Simulation summary

triclinic C4Cl4S3 (P-1), +0.75% biaxial strain parallel to (001) / MACE-MPA-0+D3(BJ) (machine-learned potential) (remark: doubtful: it relaxed to a cell whose proportions differ from the given one's by over 8%) / volume 23 Å³/atom; vs measured: unstrained C4Cl4S3 (P-1): volume 21.18 Å³/atom (180 K, diffraction)
cubic SrHfGe2O6 (F-43m), lattice fixed to that of SrHfPb2O6 / LDA / calculated energy gap 1.9 eV